Simulation summary

At the DFT (r2SCAN) level, a (21-32)-oriented CaCu5-type YFe5 surface shows a surface energy of 2.04 J/m².

At the DFT (r2SCAN) level, orthorhombic Ba2Ga2O5 (No. 61) shows a density of 5.73 g/cm³, an energy above competing phases of 27 meV/atom and a cohesive energy of 5.20 eV/atom.

According to DFT (r2SCAN), Zn5Te4S (Imm2) has an electronic permittivity by r2SCAN of 7.48.

According to DFT (r2SCAN), tetragonal LiRu3Al4 (No. 123) (treated as non-magnetic) has a volume of 13.7 Å³ per atom.

According to DFT (r2SCAN), a (201)-oriented orthorhombic NbAu3 surface (No. 59) has a surface energy of 1.20 J/m².

At the DFT (r2SCAN) level, a (20-21)-oriented hexagonal GaTi3N2 surface (No. 194) shows a surface energy of 1.82 J/m².

According to hybrid DFT (HSE06), monoclinic LiNd2RuO6 (No. 14) (remark: 4f levels left out) has a calculated least direct gap of 2.55 eV.

According to r²SCAN+rVV10, against HSE06's band edges, H_i in orthorhombic tetraindium tritelluride (No. 58) has a formation energy of interstitial H⁺ at the valence-band top of 0.94 eV.

At the DFT (r2SCAN) level, monoclinic YPd2In2 (No. 11) shows a shear modulus of 36 GPa and a Young's modulus of 96 GPa.

At the hybrid DFT (HSE06) level, tetragonal magnesium molybdate (No. 88) shows a magnetic moment of 0.00 μB per atom.

According to r²SCAN+rVV10, rhombohedral Bi3SbSe6 (No. 166) has a bulk modulus of 34 GPa.

According to r²SCANh, Zn8GaAl15O32 (R-3m) has a density of 4.76 g/cm³ and an energy above competing phases of 1 meV/atom.

According to DFT (PBEsol), a (001)-oriented orthorhombic VCoAl surface (No. 63) (treated as non-magnetic) has a work function of 4.85 eV.

At the r²SCAN+rVV10, harmonic level, tetragonal InPb2Sb (No. 122) shows a lowest optical phonon at Γ (negative if imaginary) by r2SCAN of 10 cm⁻¹, a highest phonon at Γ without the LO shift by r2SCAN of 147 cm⁻¹, a lowest phonon among the waves that double the cell (negative if imaginary) by r2SCAN of 9 cm⁻¹, a most imaginary phonon (negative, or 0 if there is none) by r2SCAN of 0 cm⁻¹, a top of the phonon spectrum by r2SCAN of 150 cm⁻¹ and a mean phonon frequency by r2SCAN of 90 cm⁻¹.

According to DFT (r2SCAN), rhombohedral Ba3In(BO3)3 (No. 148) has a volume of 13.8 Å³ per atom.

At the DFT (r2SCAN) level, a (001)-oriented orthorhombic Ca2Pd2Sb surface (No. 43) shows a surface energy of 0.87 J/m².

At the DFT (r2SCAN) level, a (10-14)-oriented hexagonal EuGdPd2P2 surface (No. 194) shows a surface energy of 1.08 J/m².

According to DFT (r2SCAN), trigonal Ag18CoN6Se5O18 (No. 143) has a magnetic moment of 0.02 μB per atom.

According to DFT (r2SCAN), rhombohedral Ba2Hf7O16 (No. 148) has a shear modulus of 90 GPa and a Young's modulus of 235 GPa.

At the DFT (r2SCAN) level, a (001)-oriented orthorhombic Y5In2O2 surface (No. 74) shows a surface energy of 0.98 J/m².

At the DFT (r2SCAN) level, HfZr7V16O56 (R-3) shows a density of 2.97 g/cm³, an energy above competing phases of 0 meV/atom and a cohesive energy of 6.40 eV/atom.

At the DFT (r2SCAN) level, the (10-11) surface of TiMoN2 (P63/mmc) shows a work function of 2.90 eV.

According to r²SCAN+U, the (010) surface of Pb2V3O9 (Cc) has a surface energy of 0.48 J/m².

At the r²SCAN+rVV10 level, MnP-type platinum monogermanide (No. 62) shows a volume of 16.2 Å³ per atom. In experiments on it, the volume is 16.14 Å³/atom (diffraction).